tetragonal LiZnPSe4 (space group I-4), for T = 300 K | r2SCAN+rVV10 | lattice thermal conductivity 2.6 W/(m K) | monoisotopic lattice thermal conductivity 2.6 W/(m K) | phonon thermal conductivity κ_ph in grains of size 100 nm 1.7 W/(m K) | lattice thermal diffusivity (D_lat) 1.7 mm²/s | constant-volume heat capacity 1.54 MJ/(m³ K) | C_v-weighted anharmonic phonon linewidth as % of frequency 2.4
ZrSe3 (space group P21/m), at 300 K | r2SCAN+rVV10 | lattice contribution to the thermal conductivity parallel to a 4.4 W/(m K) | b-direction phonon thermal conductivity k_ph 7.8 W/(m K) | lattice thermal conductivity κ_l in the c direction 0.97 W/(m K); vs measured: thermal conductivity 5.4 W/(m K) (polycrystal, 82% dense, 300 K, PPMS)
orthorhombic Cd2SnAs4 (space group Pnma), for T = 600 K | r2SCAN+rVV10 | lattice contribution to the thermal conductivity parallel to a 0.99 W/(m K) | b-direction phonon thermal conductivity k_ph 1.5 W/(m K) | lattice thermal conductivity κ_l in the c direction 1.3 W/(m K)
orthorhombic Sm2SiO4Te (space group Pbcm), for T = 600 K | r2SCAN meta-GGA | lattice thermal conductivity 1.5 W/(m K) | monoisotopic lattice thermal conductivity 1.5 W/(m K) | phonon thermal conductivity κ_ph in grains of size 100 nm 1.3 W/(m K) | lattice thermal diffusivity (D_lat) 0.60 mm²/s | constant-volume heat capacity 2.46 MJ/(m³ K) | C_v-weighted anharmonic phonon linewidth as % of frequency 3.7
half-Heusler TiCoAs, for T = 600 K | r2SCAN meta-GGA | lattice thermal conductivity 16 W/(m K) | monoisotopic lattice thermal conductivity 17 W/(m K) | phonon thermal conductivity κ_ph in grains of size 100 nm 12 W/(m K) | lattice thermal diffusivity (D_lat) 5.9 mm²/s | constant-volume heat capacity 2.80 MJ/(m³ K) | C_v-weighted anharmonic phonon linewidth as % of frequency 0.58
orthorhombic KAuO2 (space group Pmmm), for T = 600 K | r2SCAN meta-GGA | lattice thermal conductivity 4.9 W/(m K) | monoisotopic lattice thermal conductivity 4.9 W/(m K) | phonon thermal conductivity κ_ph in grains of size 100 nm 4.4 W/(m K) | lattice thermal diffusivity (D_lat) 2.0 mm²/s | constant-volume heat capacity 2.47 MJ/(m³ K) | C_v-weighted anharmonic phonon linewidth as % of frequency 5.2
orthorhombic BiCuSnS4 (space group Imma), for T = 300 K | r2SCAN meta-GGA | lattice thermal conductivity 1.6 W/(m K) | monoisotopic lattice thermal conductivity 1.6 W/(m K) | phonon thermal conductivity κ_ph in grains of size 100 nm 1.1 W/(m K) | lattice thermal diffusivity (D_lat) 0.94 mm²/s | constant-volume heat capacity 1.71 MJ/(m³ K) | C_v-weighted anharmonic phonon linewidth as % of frequency 6.7
SmSI (space group R-3m), at 600 K | r2SCAN+rVV10 | lattice thermal conductivity 1.1 W/(m K) | monoisotopic lattice thermal conductivity 1.1 W/(m K) | phonon thermal conductivity κ_ph in grains of size 100 nm 0.90 W/(m K) | lattice thermal diffusivity (D_lat) 0.85 mm²/s | constant-volume heat capacity 1.25 MJ/(m³ K) | C_v-weighted anharmonic phonon linewidth as % of frequency 4.0